At the r2SCAN level, CaCdV₂O₇ in C2 shows a volume of 14.4 Å³/atom.
At the HSE06+D3 level, ordered TiI₂.₅Br₀.₅ in Amm2 (+3% biaxial strain in the (001) plane) shows a volume of 38.1 Å³/atom.
According to HSE06+D3(BJ), HfSnS2Se2 in Cm (remark: doubtful) has a theoretical band gap of 0.42 eV.
At the MACE-MPA-0 (machine-learned potential) level, B₅N₃As₂ in Cm (remark: doubtful: it relaxed to a cell whose proportions differ from the given one's by over 8%) shows a bulk modulus of 203 GPa.
According to MS2, CaRhO₆Br in P312 (on the lattice of SrRhO6Br) has a theoretical band gap of 0.83 eV.
According to HSE06, InMgSb in R3m has a theoretical band gap of 0.00 eV.
According to HSE06, FePtAl₂ in P4/mmm has a density of states within about 0.2 eV of the Fermi level of 0.172 states/eV per atom, a mean Fermi velocity of 7.116 10⁵ m/s, a shear modulus (Hill average) of 104.8 GPa, a Young's modulus (Hill average) of 269.0 GPa, an elastic constant C11 of 287.4 GPa and an elastic constant C12 of 188.2 GPa.
According to HSE06, ordered Mg₀.₅Zn₀.₅Se in P1 has a theoretical band gap of 2.90 eV.
According to PET-OMat-S (machine-learned potential), As₆WO₁₂ in R3̄ has a bulk modulus of 4 GPa.
At the HSE12 level, Sc8Si in I4/mmm (remark: doubtful: it relaxed to a cell whose proportions differ from the given one's by over 8%) shows a density of states within about 0.2 eV of the Fermi level of 1.081 states/eV per atom.
At the HSE06 level, InTe2 in C2/m shows a theoretical band gap of 0.00 eV.
According to PBEsol, MnZnGa₄O₈ in F4̄3m (-2% biaxial strain in the (111) plane) has an electron effective mass of 0.22 m_e.
At the PET-OMat-S (machine-learned potential) level, FeCo₅Ga₆ in Immm shows a volume of 12.0 Å³/atom.
According to r2SCAN, Cu₃AsSe₄ in Pmm2 has a density of states within about 0.4 eV of the Fermi level of 0.518 states/eV per atom and an energy relative to the I-42m order of 58.36 meV/atom.
At the r²SCAN+rVV10 level, Ru6Ag6CuNi3 in Fmm2 shows a volume of 14.0 Å³/atom.
At the r2SCAN level, β-Li₃TaO₄ in C2/c (-1% uniaxial strain along [100]) shows an energy relative to the unstrained cell of 0.333 meV/atom and a uniaxial stress, positive in tension of -0.827 GPa.
According to PET-OMat-S (machine-learned potential), MnIrZn₄ in C2/m has a bulk modulus of 129 GPa.
According to LDA, MnTiF₆ in Fm3̄m has a hole mass (harmonic mean over directions) of 1.407 m_e and a largest spin moment on one atom of 4.403 μB.
According to r²SCAN+D3(BJ), C11H15CuCl2N2O2 in P1 (at 4 GPa) (remark: doubtful) has a hole mass (harmonic mean over directions) of 3.288 m_e.
According to PBEsol, Mg₂LiAlSe₄ in I4̄2m has a lowest optical phonon at the zone centre (negative if imaginary) of 71.95 cm⁻¹, a mean electronic relative permittivity of 4.875, a long-wavelength refractive index (mean over directions) of 2.208 and a birefringence (extraordinary less ordinary index) of 0.027.
Measurements on MnCrF5 (C2/c) find a volume of 13.26 Å³/atom (diffraction). At the r2SCAN level, MnCrF5 in C2/c shows a volume of 12.8 Å³/atom.
At the PBEsol level, Sr₂NiO₂Cl₂ in I4/mmm (no spin) shows a volume of 17.0 Å³/atom.
At the M06-SX level, SnTaMoS₆ in P3m1 (at 3 GPa) shows a theoretical band gap of 0.00 eV.
At the rev-vdW-DF2 level, NiN4H6O4 in C2/m shows an electron effective mass of 2.35 m_e.